Computed values

[DFT-HSE06] nickel tin oxide (NiSn₃O₄), two-dimensional crystal (remark: doubtful): conduction band minimum below the vacuum level = 3.35 eV
[DFT-PBEsol] monoclinic ordered In₀.₄Ga₀.₄Al₀.₂As (Cm, monoclinic), substitutional cadmium on the indium site (CdIn) (site 1 of 2), 1 out of 6: lattice constant a = 7.121 Å, unit-cell parameter b = 4.120 Å, c = 17.09 Å, average distance from the dopant site to its 4 nearest neighbors = 2.567 Å, ΔV/V (per-atom volumes) = -0.672 %
[DFT-PBE] Zn2GeSiN4 (Pc), neutral Si-on-Ge antisite, 32-atom cell, from the pure elements (remark: doubtful: it includes the strain energy of another functional's geometry): E_f = -2.45 eV
[PET-OMat-S (machine-learned potential)] rock-salt titanium nitride, neutral nitrogen self-interstitial (Nᵢ), in the titanium-rich limit, using a cell of 32 atoms: E_f = 8.08 eV
[rev-vdW-DF2] rhombohedral ordered GaTe₀.₅Se₀.₅ (R3m, rhombohedral), substitutional phosphorus on the selenium site (PSe), -1.2% biaxial strain in the (0001) plane (indexed on the ordered cell), 1 in 7: substitution energy E_sub = 1.16 eV
[DFT-PBEsol] HfTiN2 (Pmmn), (010) surface, 6.6 Å film: WF = 2.54 eV
[DFT-PBEsol] Sc-Nb-Ga compound ScNbGa₂, (110)-cut slab, roughly 8 Å in thickness, outermost Nb sites occupied by Ti: WF = 3.76 eV
[DFT-PBEsol] tetragonal indium aluminum antimonide (In₂AlSb₃) (I4̄m2, tetragonal), (100) surface plane, film 9.1 angstroms in thickness: average nearest-neighbour interatomic distance = 2.744 Å, film thickness measured between the outermost atomic centers = 7.447 Å, separation of the closest pair of atoms = 2.654 Å
[DFT-PBEsol] ordered BiSbSe₀.₅Te₂.₅, two-dimensional crystal (remark: doubtful): VBM depth below vacuum = 5.17 eV
[PBE0] rock-salt lithium chloride: calculated widest band gap in the vicinity of the Fermi level = 8.479 eV, calculated energy of the lowest unoccupied state relative to the highest occupied state = 8.479 eV [measured: band gap = 9.4 eV]
[DFT-PBEsol] hexagonal indium aluminum oxide (InAlO₃) (P6₃/mmc, hexagonal), (101̄0) surface plane, film 11.3 angstroms in thickness: VBM depth below vacuum = 5.62 eV
[DFT-PBE] orthorhombic Ti₈CN₇ (Cmmm, orthorhombic), substitutional phosphorus on the nitrogen site (PN) (site 1 of 3), doped with 7.14% phosphorus: density of electronic states g(E) within roughly 0.4 eV on either side of the Fermi level = 0.416 states/eV per atom
[PBE+D3] rhombohedral ordered Mg₀.₅Zn₀.₅GeO₃ (R3, rhombohedral): V/N = 10.2 Å³/atom
[PBE+D3(BJ)] trigonal lanthanum lutetium oxide (LaLuO₃) (P3m1, trigonal) (remark: doubtful: it includes the strain energy of another functional's geometry): heat of formation = -3.53 eV per atom
[SevenNet-0 (machine-learned potential)] GeSiO4 (P21/c), (001) surface, 4.7 Å film: surface formation energy = 0.60 J/m2
[DFT-PBEsol] tetragonal HfTi₂CN₂ (110) surface (I4/mmm, tetragonal), film 8.9 angstroms in thickness: density of electronic states g(E) within roughly 0.2 eV on either side of the Fermi level = 0.305 states/eV per atom
[DFT-PBE] orthorhombic Ca122 (CaFe₂As₂) (Fmmm, orthorhombic) (remark: doubtful): V/N = 16.6 Å³/atom
[DFT-PBE] YSc3O6 (R3), neutral Sc vacancy (site 1 of 3), 40-atom cell: average outward movement of the atoms coordinating the defect site = 0.284 Å, maximum host-atom displacement Δr_max = 0.395 Å
[PET-MAD-S 1.6 (machine-learned potential)] orthorhombic lanthanum titanium silicide (LaTiSi₂) (Pmc2₁, orthorhombic): V/N = 21.3 Å³/atom
[DFT-r2SCAN] cubic molybdenum ruthenium silicide (MoRuSi) (F4̄3m, cubic), (110) surface plane, film 10.2 angstroms in thickness: average nearest-neighbour interatomic distance = 2.441 Å, film thickness measured between the outermost atomic centers = 8.108 Å, separation of the closest pair of atoms = 2.393 Å
[optB86b-vdW] monoclinic Al₂Ga₂PNSb₂ (P2, monoclinic): V/N = 21.5 Å³/atom
[HSE06@PBE] 3R-molybdenum diselenide (R3m, rhombohedral), two-dimensional crystal, layer count 1: calculated E_gap = 2.11 eV [measured: MoSe2 (3-layer polytype, R3m): optical gap = 1.51 eV (nanostructure, 2 layers, photoluminescence)]
[DFT-PBEsol] monoclinic magnesium metasilicate (MgSiO₃) (C2/m, monoclinic), (100) surface plane, film 5.2 angstroms in thickness: VBM depth below vacuum = 6.38 eV
[DFT-PBE] cobalt monosilicide (CoSi), (001)-cut slab, around 9 Å in thickness: WF = 4.55 eV